First-principles data

spinel MnCr2S4 [Fd-3m] | PBE0 | average volume per atom: 18.7 Å³ per atom; vs expt.: volume 18.45 Å³/atom (diffraction)
rock-salt thorium nitride [Fm-3m] | vdW-DF-cx | lattice parameter a: 5.138 angstrom; vs expt.: a = 5.16 Å
triclinic ruthenium tetraphosphide | DFT (PBE) | lattice parameter a: 4.744 angstrom | unit-cell parameter b: 7.201 angstrom | lattice parameter c: 7.579 angstrom | interaxial angle alpha: 111.19 ° | crystallographic angle β: 90.37 ° | angle between the a and b axes: 100.43 °; vs expt.: a = 4.713 Å (diffraction, on the paper's own axes)
α-anhydrous sodium tetraborate | B3LYP | formation enthalpy: -2.59 eV/atom; vs expt.: formation enthalpy -3291 kJ/mol (triclinic, 298 K)
kesterite-type copper zinc tin sulphide | rVV10 | average volume per atom: 20.7 Å³ per atom; vs expt.: volume 20.02 Å³/atom (293 K, diffraction)
dipotassium telluride [Fm-3m], using the r2SCAN-rVV10 relaxed structure | G0W0@HSE06 | computed minimum vertical gap between the valence and conduction bands: 4.25 eV
gallium(III) antimonide | BEEF-vdW | orientation-averaged shear modulus G: 27.4 GPa | E_iso: 67.1 GPa | Poisson's ratio (polycrystalline average): 0.224 | c11: 66.3 GPa | c12: 27.5 GPa | c13: 27.5 GPa; vs expt.: shear modulus 34 GPa (polycrystal, 298 K), Young's modulus 76 GPa (cubic, 298 K), Poisson's ratio 0.31 (zincblende), C11 88.4 GPa (cubic, single crystal), C12 40.2 GPa (zincblende, 300 K)
Co2 Na7 O6 [C2/c] | PBE0 | spin magnetic moment of Co: 2.76 Bohr magnetons | spin magnetic moment of O: 0.31 Bohr magnetons
orthorhombic dysprosium ferrite | HSE06+D3 | lattice parameter a: 5.552 angstrom | unit-cell parameter b: 7.541 angstrom | lattice parameter c: 5.229 angstrom; vs expt.: a = 5.596, b = 7.629, c = 5.301 Å (293 K, diffraction, on the paper's own axes)
K2SO4 [Pnma] | MS2 | formation enthalpy: -1.93 eV/atom; vs expt.: formation enthalpy -1437.8 kJ/mol (arcanite, 298 K)
chalcopyrite silver thioaluminate, using the r²SCAN-relaxed structure | G0W0 and the Wannier-Mott model, for the lowest exciton, which may be dark or indirect (remark: with the binding by the Wannier–Mott model) | computed opt. band gap: 3.35 eV; vs expt.: band gap 3.13 eV (single crystal, room-temperature gap)
monoclinic double perovskite Sr2YbNbO6 | RPBE | lattice parameter a: 5.884 angstrom | unit-cell parameter b: 5.942 angstrom | lattice parameter c: 10.187 angstrom | crystallographic angle β: 125.05 °; vs expt.: a = 5.79, b = 5.817 Å (295 K, neutron powder diffraction, on the paper's own axes)
pyrite-type osmium diselenide | vdW-DF-cx | average volume per atom: 17.7 Å³ per atom; vs expt.: volume 17.52 Å³/atom (diffraction)
Tl3AsS4 fangite | rVV10 | computed minimum vertical gap between the valence and conduction bands: 1.27 eV; vs expt.: band gap 1.8 eV
In2 Li2 S6 Si1 [Cc] | r2SCAN0 | lattice parameter a: 12.127 angstrom | unit-cell parameter b: 7.061 angstrom | lattice parameter c: 12.107 angstrom | crystallographic angle β: 110.02 °; vs expt.: a = 12.074, b = 7.022, c = 12.08 Å (single crystal, 296 K, single-crystal diffraction, on the paper's own axes)
monoclinic copper monoxide | revPBE (remark: without LO-TO splitting) | ω_max(Γ): 505 1/cm; vs expt.: highest zone-centre phonon 625 cm⁻¹ (monoclinic (tenorite), powder, 300 K, Raman spectroscopy)
Au1 La1 [Pnma] | BEEF-vdW, with its ensemble's spread | formation enthalpy: -0.81 eV/atom
Ruddlesden-Popper Sr2TiO4 [I4/mmm] | HSEsol (remark: without LO-TO splitting) | ω_max(Γ): 590 1/cm; vs expt.: highest zone-centre phonon 578 cm⁻¹ (powder, Raman)
ytterbium hexaboride [Pm-3m] | vdW-DF2 | average volume per atom: 10.2 Å³ per atom
Ge1 Te4 Zr1 [Cmc21] | revPBE+D3 | lattice parameter a: 3.934 angstrom | unit-cell parameter b: 15.347 angstrom | lattice parameter c: 10.846 angstrom; vs expt.: a = 3.979, b = 15.93, c = 10.996 Å (150 K, diffraction, on the paper's own axes)
NaBa2Cu3S5 [C2/m] | PBE+D3 | computed bandgap: 0.37 eV
D022 VPt3 [I4/mmm] | SCAN | formation enthalpy: -0.61 eV/atom; vs expt.: formation enthalpy -110 kJ/mol (direct synthesis calorimetry at 1473 K)
pyrite-type nickel diselenide | vdW-DF2 (remark: in its own antiferromagnetic order) | magnetic moment per atom: 0.00 μ_B/atom
Y-124 (Y-124) | vdW-DF-cx | spin magnetic moment of Cu: 0.00 Bohr magnetons